DFT results

According to r²SCAN, Y2IrCuGa4 in Amm2 has a formation energy of -0.72 eV per atom.
According to r²SCAN, CaY2F8 in C2/m has a formation energy of -4.36 eV per atom.
At the r²SCAN level, L12 trititanium aluminide in Pm-3m shows a formation energy of -0.27 eV per atom. When Ti3Al (P63/mmc) is measured, the formation enthalpy is -0.26 eV/atom.
According to r2SCAN+rVV10, Cs4MnAs2S8 in P-1 has a formation energy of -0.97 eV per atom.
According to r²SCAN, Ni4Rh7Ir in P-1 has a formation energy of 0.04 eV per atom.
According to r2SCAN+U, K2CuP2O7 in Pnma has a formation energy of -2.29 eV per atom.
According to r²SCAN, Cr3Mn3B8 in Pmm2 has a formation energy of -0.34 eV per atom.
According to r²SCAN, Ba2HfTaO6 in Fm-3m has a formation energy of -3.38 eV per atom.
According to r²SCAN, AgSb in P-1 has a formation energy of 0.12 eV per atom.
According to r2SCAN+U, orthorhombic CuTa2O6 in Pmmm has a formation energy of -2.67 eV per atom.
At the r²SCAN level, DyRh2Si2 in I4/mmm shows a formation energy of -1.20 eV per atom.
At the r²SCAN level, Ba2NiH6 in Cmce shows a formation energy of -0.51 eV per atom.
According to r²SCAN, Sc2MgZr2 in P-3m1 has a formation energy of 0.01 eV per atom.
At the r2SCAN+rVV10 level, Ca5Al2Bi6 in Pbam shows a formation energy of -0.76 eV per atom.
According to r²SCAN, Mn2Au in I4/mmm has a formation energy of -0.34 eV per atom.
According to r²SCAN, calcium dodecaboride (CaB12) in Fm-3m has a formation energy of -0.14 eV per atom.
At the r2SCAN+U level, RbFeInF6 in C2 shows a formation energy of -2.78 eV per atom.
According to r2SCAN+U, Ce3AmZr4O14 in R-3m has a formation energy of -3.83 eV per atom.
According to r²SCAN, Co3Ga2Ge2 in Immm has a formation energy of -0.09 eV per atom.
According to r²SCAN, La3Cu2Zn4 in C2/m has a formation energy of -0.30 eV per atom.
According to r²SCAN, Sr3Ge2Si2 in C2/m has a formation energy of -0.55 eV per atom.
According to r²SCAN, Sc4SnSiC2 in P-6m2 has a formation energy of -0.71 eV per atom.
At the r2SCAN+U level, FrGdMo2O8 in P-3m1 shows a formation energy of -2.49 eV per atom.
According to r²SCAN, Ag5Al2 in Immm has a formation energy of -0.01 eV per atom.